Formula, Space group, Method, Cell volume per atom [Å^3/atom], measured
CaCl₂, Fm-3m, SevenNet-l3i5 (machine-learned potential), 25.6, CaCl2 (Pnnm): volume 28.09 Å³/atom (diffraction)